Calculated properties

[HSE06] Ca3AlSb3 [Pnma]: calculated band gap = 0.76 eV; vs measured: band gap 0.65 eV
[r2SCAN] ordered Ba1.75Sr1.25MoN4 [P21, No. 4]: bulk modulus = 60 GPa
[r2SCAN] cerium nickel carbide (CeNiC2) [Amm2, No. 38], (211) surface: surface energy = 1.51 J/m2
[PBEsol] La-Au compound LaAu2 [Imma, No. 74], (031) surface: work function = 3.23 eV
[DD-RSH-CAM with spin-orbit coupling] BaWTeO5F2 [P21/c]: calculated band gap = 5.87 eV
[a hybrid's calculation of manganese's light (HSE06 ΔSCF on r2SCAN+U's structure, scaled to measurement)] ordered MgSe0.2S0.8 [I4/mmm, No. 139]: energy of Mn²⁺'s emission = 1.872 eV
[r2SCAN+D4] Bi3SbTe6 (0001) surface [R3m, No. 160]: surface energy = 0.13 J/m2
[r2SCAN] Ba2Ge2Se5 [Pnma, No. 62]: density = 4.96 g/cm³, energy above competing phases = -7 meV/atom, cohesive energy = 4.03 eV/atom; vs measured: Ba2Ge2Se5 (orthorhombic): density 5.113 g/cm³ (calculated from X-ray cell)
[r2SCAN] ordered Mg2Hf0.875Zr0.125O4 [C2/m, No. 12]: formation energy = -3.23 eV/atom
[r2SCAN] lanthanum rhodium silicide (La2RhSi3) [P6/mmm, No. 191]: volume = 21.7 Å³/atom
[r2SCAN+rVV10] ordered CuAlTe1.5S0.5 [C2, No. 5]: net magnetic moment = 0.00 μB/atom
[HSE06] Ba2La3Ti3NbO15 [P3c1, No. 158]: calculated least direct gap = 4.34 eV
[r2SCAN+rVV10] Nd-Bi compound Nd2Bi [I4/mmm, No. 139], (112) surface: surface energy = 0.94 J/m2
[r2SCAN] BaCrReO6 [P312]: formation energy = -2.35 eV/atom
[r2SCAN] Ti-Mn-Ag compound Ti5Mn4Ag [P4/mmm, No. 123], no spin: formation energy = -0.06 eV/atom
[r2SCAN] ThCr2Si2-type SmCo2Si2 (105) surface, no spin: surface energy = 1.93 J/m2
[r2SCAN] scandium nickel boride (ScNiB4) [Pbam, No. 55], (211) surface (remark: on (211), with the saddle 0.58 eV below the gas): barrier to splitting gaseous H2S in r2SCAN = 0.00 eV
[the single-layer tool (HSE06, on r2SCAN+rVV10's structure)] ZrTeS [P21/m, No. 11], orbitals: S Te Zr: band gap of a free layer in HSE06 = 0.40 eV
[r2SCAN+rVV10] chalcopyrite AgInTe2: density = 5.93 g/cm³, cohesive energy = 3.03 eV/atom; vs measured: density 6.12 g/cm³ (chalcopyrite, X-ray), cohesive energy 2.68 eV per atom (heat of atomization)
[r2SCAN] scandium tungsten oxide (Sc2WO6) [P42/mnm, No. 136]: density = 5.82 g/cm³, energy above competing phases = 9 meV/atom, cohesive energy = 6.87 eV/atom
[r2SCAN+rVV10] ICl [P21/c, No. 14]: density = 4.02 g/cm³, energy above competing phases = -5 meV/atom, cohesive energy = 1.61 eV/atom; vs measured: density 3.85 g/cm³ (α, 273 K)
[r2SCAN+U] zirconium vanadium oxide (ZrV3O9) [P-1, No. 2] (remark: the magnetic order is undecided): largest atomic moment = 0.66 μB, magnetisation = 0.06 T, lead of parallel spins over the best other order = -1 meV per magnetic atom
[r2SCAN+rVV10] NaAg7Cd4Si4Te8Se8 [P1, No. 1]: density = 5.54 g/cm³, energy above competing phases = 69 meV/atom, cohesive energy = 3.14 eV/atom
[r2SCANh] La12Ag3InGe4S28 [P3, No. 143]: formation energy = -1.78 eV/atom